First-principles data

We ran DFT (r2SCAN) on Ga2 O3 Si1 (space group P-1) and found that its formation energy per atom is -2.03 eV per atom.

When Fe2 Hf1 O5 (space group Cmcm) is calculated with DFT (r2SCAN), the G-modulus is 65 GPa and the E-modulus is 174 GPa.

In experiments on Ga2 O3 (C2/m), the volume is 10.44 Å³/atom (273 K, diffraction). When Ga2 O3 (space group Pnma) (nonmagnetic calculation) is calculated with r2SCAN+rVV10, the mean atomic volume is 10.8 Å^3/atom.

When Ge2 P2 Zn1 (space group P-3m1) is calculated with r2SCAN+rVV10, the net magnetic moment μ is 0.00 Bohr magnetons per atom.

When Hf3 Mn2 Mo1 N3 (space group P4/mmm) is calculated with PBEsol+DMFT at 600 K, the magnetic-ion character at the poorer band edge in DMFT, set to 0 if gapless or if a wide band determines the gap is 0.00 %.

When NbSeF2 (space group P4/mmm) is calculated with r2SCAN+rVV10, the largest atomic magnetic moment is 0.51 μ_B, the J$_s$ is 0.00 T, the abs(P(E$_F$)) is 0.00 % and the energy change from FM to the most stable non-FM ordering is -17 meV per magnetic atom.

We ran r2SCAN+rVV10 on Cs5 Cu1 Ga1 Sb3 (space group R3m) and found that its mean atomic volume is 47.7 Å^3/atom.

When Ge1 Mn3 (hexagonal, P63/mmc) is measured, the bulk modulus is 66 GPa (resonant ultrasound spectroscopy). When Ge1 Mn3 (space group Pm-3n) is calculated with DFT (r2SCAN), the compression modulus is 79 GPa.

We ran hybrid DFT (HSE06) on Be$_3$(BO$_3$)(CO$_3$)(OH) (space group P1) and found that its mean atomic volume is 8.9 Å^3/atom.

We ran r2SCAN+U on Fe22 Mg7 O40 (space group Cm) and found that its compression modulus is 165 GPa.

Experimentally, MgAl2O4 (Fd-3m) has a cohesive energy of 6.101 eV per atom. When calcium ferrite-type MgAl$_2$O$_4$ (space group Pnma) is calculated with diffusion Monte Carlo on cohesion (with LDA's fixed nodes), the diffusion Monte Carlo cohesive energy is 6.00 eV per atom.

When CaCu3MnTc3O12 (space group R-3) is calculated with r2SCAN+U, the G-modulus is 97 GPa and the E-modulus is 252 GPa.

We ran DFT (r2SCAN) on C1 Pt3 (space group P2$_1$/m) (remark: the magnetic order is undecided) and found that its net magnetic moment μ is 0.14 Bohr magnetons per atom.

When a Ce6 Fe2 Ga1(010) slab (space group C2/m) is calculated with DFT (r2SCAN), the specific surface energy is 0.91 J m-2.

When O7 Si1 Ta2 (space group C2) is calculated with r2SCAN+rVV10, the calculated energy band gap is 3.75 eV.

When a Cr2 Mn3(100) slab (space group I4/mmm) is calculated with r2SCAN+rVV10, the workfunction is 3.80 eV.

When FeF2 (P42/mnm) is measured, the volume is 12.16 Å³/atom (diffraction). When rutile FeF2 (space group P42/mnm) is calculated with r2SCAN+U, the mean atomic volume is 12.2 Å^3/atom.

We ran DFT (r2SCAN) on W7Mo8Co (space group Pm-3m) and found that its compression modulus is 284 GPa.

When C1 Nb2 S4 Sr3 (space group P2/c) is calculated with r2SCAN+rVV10, the net magnetic moment μ is 0.00 Bohr magnetons per atom.

We ran DFT (r2SCAN) on Ba1 Ga4 (space group I4/mmm) and found that its formation energy per atom is -0.51 eV per atom.

When Be1 Pt1 Se3 (space group C2/m) is calculated with r2SCAN+rVV10, the ρ is 7.60 g/cm^3, the atomisation energy per atom is 4.10 eV per atom and the DOS(E$_F$) is 0.031 per eV per atom.

When W9Si (space group P4/mmm) is calculated with DFT (r2SCAN), the ρ is 18.00 g/cm^3, the ΔE vs. competing phases is 1 meV atom⁻¹, the atomisation energy per atom is 7.68 eV per atom and the DOS(E$_F$) is 0.34 per eV per atom.

When a Ce2 Se4 Sr1(312) slab (space group I-42d) is calculated with DFT (r2SCAN) (remark: may be polar), the specific surface energy is 0.68 J m-2.

We ran a study of an altermagnet's splitting in HSE06 (with r2SCAN+U's k-mesh correction) on Fe2 O5 P1 (space group I4$_1$md) (remark: from a coarse k-mesh) and found that its mean AM spin splitting at the HSE06 level is 0.294 eV.

When Cu2 Ni3 S4 (space group R-3m) is calculated with r2SCAN+rVV10, the calculated energy band gap is 0.00 eV.

When FeAl2 (P-1) is measured, the formation enthalpy is -18.9 kcal/mol, or -0.273 eV/atom (298 K). We ran DFT (r2SCAN) on MoSi2-type FeAl$_2$ and found that its formation energy per atom is -0.26 eV per atom.

When Cu1 Ga1 Mn1 O4 Zn1 (space group I-4) (start: HSE06) is calculated with DFT (HSE06), the E$_g$ (HSE06 starting point for G₀W₀) is 0.60 eV.

When Bi1 Sb2 Se5 (space group Pnnm) is calculated with r2SCAN+rVV10, the formation energy per atom is -0.29 eV per atom.

We ran a fit to the RPA's screening (on r2SCAN's bands) on Bi2O3 (space group I-43d) and found that its range-separation parameter is 1.19 Å⁻¹.

We ran DFT (r2SCAN) on C2 Cd1 Hf1 Ti2 (space group P6$_3$/mmc) and found that its ρ is 7.96 g/cm^3, its ΔE vs. competing phases is 13 meV atom⁻¹, its atomisation energy per atom is 6.12 eV per atom and its DOS(E$_F$) is 0.34 per eV per atom.

When Cd4 Cu1 O5 (space group I4/m) is calculated with r2SCANh (remark: the magnetic order is undecided), the net magnetic moment μ is 0.00 Bohr magnetons per atom.

When B3 Ni1 Ti2 (space group Cmcm) (compare: mixture) is calculated with PBEsol against the same mixture, the formation energy with respect to competing phases (PBEsol) is 25 meV atom⁻¹.